Within HSE06, Ca₃AsIBr₂ in P4/mmm is found to have a computed smallest valence-to-conduction band gap at the same k-point of 2.262 eV.
InGaS₂Se in Cmc2₁ was studied in GW (G₀W₀@r2SCAN), where its computed smallest valence-to-conduction band gap at the same k-point equals 2.741 eV.
RbKPdBr₄ in Pmmm was studied in r2SCANh, where its computed smallest valence-to-conduction band gap at the same k-point equals 2.320 eV.
CsLaIn₂Br₆ in R3 was studied in WC, where its computed smallest valence-to-conduction band gap at the same k-point equals 2.567 eV.
CaSnO3 in Cmcm was studied in DD-RSH-CAM, where its computed smallest valence-to-conduction band gap at the same k-point equals 5.532 eV.
Within HSE06, SrZrSO₆ in P312 ([112̄0], [0001] shear strain component = +1.2%) is found to have a computed smallest valence-to-conduction band gap at the same k-point of 3.998 eV.
alpha-cristobalite SiO2 in P41212 (+0.5% biaxial strain in the (001) plane) was studied in DD-RSH-CAM, where its computed smallest valence-to-conduction band gap at the same k-point equals 10.82 eV. Experimentally, unstrained SiO2 (P42/mnm) has an optical gap of 8.75 eV (single crystal, 290 K, optical absorption threshold).
PbZn₃O₄ in P4̄m2 was studied in HSE06, where its computed smallest valence-to-conduction band gap at the same k-point equals 2.185 eV and its reciprocal of the direction-averaged inverse hole effective mass equals 1.439 m0.
Ga₂Al₃P₃As₂ in Imm2 (under an applied pressure of 2 GPa) was studied in RS-DDH, where its computed smallest valence-to-conduction band gap at the same k-point equals 2.203 eV.
Within HISS, Be₂Zn₃S₄Te in R3m is found to have a computed smallest valence-to-conduction band gap at the same k-point of 2.762 eV.
SrTiIrGa in F-43m was studied in LC-ωPBE, where its computed smallest valence-to-conduction band gap at the same k-point equals 6.045 eV.
B₂NAs in P4̄m2 (under an applied pressure of 7.5 GPa) was studied in GFN1-xTB (tight binding), where its computed smallest valence-to-conduction band gap at the same k-point equals 2.305 eV.
Ca₂AlNbO₆ in I4/m was studied in Hartree-Fock, where its computed smallest valence-to-conduction band gap at the same k-point equals 13.55 eV.
Within BEEF-vdW, Pb₃Cd₂S₃Te₂ in R3m is found to have a computed smallest valence-to-conduction band gap at the same k-point of 0.989 eV.
cinnabar-type cadmium telluride (ε_[11̄00] = +1%, uniaxial) was studied in GGA-PBEsol (remark: doubtful: the gap is so narrow that the bands may be crossed or inverted), where its computed smallest valence-to-conduction band gap at the same k-point equals 0.096 eV. In experiments on unstrained CdTe (F-43m), the band gap is 1.44 eV (298 K).
Within DD-r2SCANH, Hf₂GeSiO₈ in Cmm2 (at the lattice parameters of Hf₂SnSiO₈) is found to have a computed smallest valence-to-conduction band gap at the same k-point of 5.045 eV.
CdAlSbTe in R3m was studied in TPSSh, where its computed smallest valence-to-conduction band gap at the same k-point equals 1.694 eV.
Within r²SCAN, Bi₂OS₂ in Ibam ([100], [001] shear strain component = +3%) is found to have a computed smallest valence-to-conduction band gap at the same k-point of 1.844 eV. In the lab, unstrained Bi2OS2 (tetragonal layered, CeOBiS2 type, P4/nmm) shows a band gap of 0.99 eV (powder, diffuse reflectance).
Sr₂SSe in P4/mmm was studied in SCAN, where its computed smallest valence-to-conduction band gap at the same k-point equals 2.783 eV.
AlSCl in P3m1 (+1.5% uniaxial strain along [1-100], other dimensions held) was studied in LDA, where its computed smallest valence-to-conduction band gap at the same k-point equals 3.661 eV.
Sn₄HfS₄Se₆ in P3m1 (at the lattice parameters of Sn₄GeS₄Se₆) was studied in GW (G₀W₀@r2SCAN), where its computed smallest valence-to-conduction band gap at the same k-point equals 1.849 eV.
TlLiCd₃O₄ in Cm (at the lattice parameters of CsLiCd₃O₄) was studied in r²SCAN, where its computed smallest valence-to-conduction band gap at the same k-point equals 1.610 eV.
Within GGA-PBEsol, MgCd₂Se₃ in Cmc2₁ ((001)-plane biaxial strain: -2%) is found to have a computed smallest valence-to-conduction band gap at the same k-point of 1.167 eV.
GaAl₄N₅ in I4̄ was studied in HSE06, where its computed smallest valence-to-conduction band gap at the same k-point equals 4.971 eV.
In₂Ga₄AlP₇ in Imm2 (ε_[100] = +1%, uniaxial) was studied in HSE06, where its computed smallest valence-to-conduction band gap at the same k-point equals 1.972 eV.
K2CdSnS4 in I-42m (+1.5% biaxial strain in the (110) plane, other dimensions held) was studied in SCAN0, where its computed smallest valence-to-conduction band gap at the same k-point equals 4.119 eV.
digallium pentatelluride in I4/m (ε_[001] = +2.4%, uniaxial) was studied in HSE06, where its computed smallest valence-to-conduction band gap at the same k-point equals 1.667 eV. In experiments on Ga2Te5 (I4/m), the smallest direct gap is 1.36 eV (film, optical absorption corrected for scattering).
Within r2SCAN0, Zn3Se2Te in P3m1 is found to have a computed smallest valence-to-conduction band gap at the same k-point of 2.482 eV.
CdCN2 in R-3m (+1.5% uniaxial strain along [11-20], other dimensions held) was studied in HSE06, where its computed smallest valence-to-conduction band gap at the same k-point equals 3.628 eV.
Within rev-vdW-DF2, AlTe in R-3m (+1.5% biaxial strain in the (0001) plane) is found to have a computed smallest valence-to-conduction band gap at the same k-point of 1.044 eV.
K₂Sn₂TeSe₅ in P1 was studied in M06-2X, where its computed smallest valence-to-conduction band gap at the same k-point equals 4.468 eV.
ZrSn₂S₄Se₂ in P3m1 (uniaxial [112̄0] strain of +3%, laterally clamped) was studied in r²SCAN, where its computed smallest valence-to-conduction band gap at the same k-point equals 1.460 eV.